Computed values

Q: What does GGA-PBE give for La2Zr2O7 pyrochlore (remark: doubtful: it includes the strain energy of another functional's geometry)?
A: The formation energy is -3.5 eV per atom.
When it is measured, the formation enthalpy is -4102 kJ/mol (powder, 298 K, high-temperature oxide melt drop solution calorimetry).

Q: What does HSE06@PBE give for an ultrathin sheet of bulk Janus 3R-MoSSe (3 monolayers)?
A: The theoretical smallest direct gap is 1.219 eV.

Q: What does PBE+D3(BJ) give for WMoSSe3 (space group Cm, monoclinic)?
A: The lattice constant a is 12.68 Å, the lattice constant b is 3.248 Å, the lattice constant c is 5.626 Å, the density is 7.950 g/cm³, the mean distance to the nearest neighbour is 2.468 Å and the β of the conventional cell is 98.31 °.

Task: estimate the rSCAN result for the (111) facet of Si (12.5 Å slab, dangling bonds saturated with H).
Answer: electron affinity 3.8 eV

Task: estimate the MACE-MPA-0 (machine-learned potential) result for the (110) facet of hafnium tin oxide (HfSnO4) (space group I4_1md, tetragonal) (4.8-Å-thick slab).
Answer: surface energy 1.1 J/m²

Task: estimate the LDA result for the neutral nickel vacancy in Fe3CoPtNi intermetallic (space group P3m1, trigonal) (cell size N_atoms = 36).
Answer: mean outward shift of the defect site's first shell of neighbours -0.054 Å and largest shift of a host atom 0.215 Å

Task: estimate the r²SCAN result for the (001) facet of Ti2Pd3 intermetallic (space group Cmcm, orthorhombic) (6.9-Å-thick slab) (remark: doubtful: it includes the strain energy of another functional's geometry).
Answer: surface energy 1.7 J/m²

Task: estimate the GGA-PBE result for strontium copper oxide (SrCu2O3) (space group Pmmn, orthorhombic).
Answer: lattice constant a 3.988 Å and lattice constant b 11.57 Å

Task: estimate the GGA-PBEsol result for the neutral phosphorus vacancy (site 3 of 4) in Ga5AlP4As2 (space group P3m1, trigonal) (cell size N_atoms = 36) (remark: doubtful).
Answer: net spin moment of the cell 0.250 μB and largest spin moment on one atom 0.028 μB

Q: What does GGA-PBEsol give for titanium cobalt palladium germanide (Ti3CoPd2Ge3) (space group Amm2, orthorhombic)?
A: The density is 8.007 g/cm³, the mean distance to the nearest neighbour is 2.465 Å, the lattice constant a is 3.696 Å, the lattice constant b is 11.30 Å, the lattice constant c is 6.292 Å and the mean distance from Pd to its 4 nearest neighbours is 2.500 Å.

Task: estimate the MACE-MPA-0 (machine-learned potential) result for In2AlSb3 (space group P3m1).
Answer: volume 34 Å³ per atom

Task: estimate the GGA-PBEsol result for an antimony dopant on a tin site in SnSi2Ge3 (space group Cm, monoclinic) (1 out of 5).
Answer: lattice constant a 7.024 Å, lattice constant b 12.19 Å, lattice constant c 4.038 Å, mean distance from the doped site to its 4 nearest neighbours 2.666 Å and change in volume per atom 0.311 %

Task: estimate the GGA-PBEsol result for Pb2Cd2Sn2TeSe5 (space group Cm).
Answer: density 7.302 g/cm³, mean distance to the nearest neighbour 2.900 Å, lattice constant a 18.43 Å, lattice constant b 4.227 Å, lattice constant c 8.400 Å and β of the conventional cell 103.5 °

Q: What does GGA-PBE give for the neutral nitrogen vacancy (site 1 of 6) in ordered In0.5Ga0.5N (space group P3m1, trigonal) (cell size N_atoms = 36) (remark: doubtful)?
A: The net spin moment of the cell is 0.124 μB and the largest spin moment on one atom is 0.013 μB.

Task: estimate the r²SCAN result for the (110) facet of titanium tantalum silicide (TiTaSi4) (space group C2/m, monoclinic) (6.9-Å-thick slab).
Answer: work function 3.6 eV

Q: What does SevenNet-0 (machine-learned potential) give for Ge2BiSbSe5 (space group Cm, monoclinic)?
A: The highest zone-centre vibration of the computed cell is 174.5 cm⁻¹.